DFT results

## α-germanium(II) sulfide, isolated sheet, 3-layer-thick film
optB88-vdW results
conduction band minimum below the vacuum level: 3.74 eV
experimental value: GeS (Pnma): electron affinity 4.11 eV (photoemission ionisation energy minus band gap)

## rammelsbergite (nickel diarsenide) (Pnnm)
GGA-PBEsol results
density of electronic states g(E) within roughly 0.4 eV on either side of the Fermi level: 0.341 states/eV per atom

## GeCrTe3 (R-3), isolated sheet, 1 ML
LDA results
conduction band minimum below the vacuum level: 4.87 eV

## NbW3S4Se4 (Pm), neutral Se vacancy (site 1 of 4), 24-atom cell
PBE+D3(BJ) results
remark: doubtful
density of electronic states g(E) within roughly 0.4 eV on either side of the Fermi level: 0.288 states/eV per atom

## HfSi2C3 (Cmc21), (110) slab, 14.9 Å thick
HSEsol results
ionization energy: 4.12 eV

## Cu2InGaO4 (P-3m1)
GGA-PBEsol results
remark: doubtful
hole conductivity effective mass (directional harmonic mean): 2.918 mₑ

## ordered Ta0.5Nb0.5C (P-3m1), antimony at the niobium position, doped with 25% antimony
r²SCAN results
density of electronic states g(E) within roughly 0.4 eV on either side of the Fermi level: 0.344 states/eV per atom

## PdNiSi2 (Pmm2), (110) slab, 9.1 Å thick
r²SCAN results
mean nearest-neighbour distance: 2.342 Å
film thickness t from the outermost nuclear positions: 6.952 Å
shortest interatomic contact: 2.273 Å

## FeNbSe4 (P-6m2)
rev-vdW-DF2 results
density of electronic states g(E) within roughly 0.4 eV on either side of the Fermi level: 0.666 states/eV per atom
spin polarization ratio near the Fermi energy: -12.22 %
maximum site-projected spin moment: 1.575 Bohr magnetons

## 4H-germanium (P63/mmc), neutral lattice vacancy (site 2 of 2), 72-atom simulation cell, with respect to the elemental phases
GFN1-xTB (tight binding) results
E_f: 0.45 eV

## Janus PtSSe, isolated sheet, 1 ML
LDA results
remark: doubtful
conduction band minimum below the vacuum level: 5.10 eV

## phase III disodium sulfate, neutral vacancy on the oxygen sublattice (3-fold site), 28-atom simulation cell, with respect to the elemental phases
MACE-MPA-0 (machine-learned potential) results
E_f: 3.04 eV